At the DFT-r2SCAN level, Hf5Ta3V4 in I4mm shows an E_f of 0.13 eV per atom.
At the DFT-HSE06 level, ScZnCoGa in F-43m, cubic shows a theoretical band gap of 0.00 eV.
At the DFT-PBEsol level, Y2S3 in C2/m shows a lowest optical-branch frequency at the BZ center (negative for an imaginary mode) of 87.65 cm-1.
According to PET-OMat-S (machine-learned potential), CdSnS2 in C2/m, monoclinic (remark: without LO-TO splitting) has a top zone-centre optical mode of 227 cm-1.
At the r2SCAN-L level, CrC in Fm-3m shows an average DOS within approximately ±0.2 eV of the Fermi level of 0.653 states/eV per atom, an average electron speed at the Fermi level of 2.401 10⁵ m/s, a spin polarization near EF of 71.14 % and a largest atomic spin magnetic moment of 2.023 μ_B.
Measurements on unstrained SrCl2 (Fm-3m) find a band gap of 7.5 eV (Cl K and L2). At the optB88-vdW level, cubic strontium chloride (-1.5% biaxial strain in the (001) plane) shows a theoretical band gap of 5.14 eV.
According to DFT-PBEsol, Zn3S2Te in R3m, rhombohedral has a conduction-band effective mass of 0.13 m_e.
According to DFT (LDA), TlIn2H3F6 in C2/m (remark: doubtful: it includes the strain energy of another functional's geometry) has a mixing energy relative to TlHF2 and InHF2 in the R-3m structure of -0.380 meV per atom.